{"compound": "indium scandium aluminum nitride In2ScAlN4", "space_group": "P3m1, no. 156", "method": "GGA-PBE", "bulk modulus [GPa]": 139}
{"compound": "AgAlTe2", "space_group": "Amm2", "system": "at 1 GPa", "method": "PBE+D3(BJ)", "theoretical band gap [eV]": 0.00, "experimental value": "AgAlTe2 (I-42d) at ambient pressure: band gap 2.3 eV"}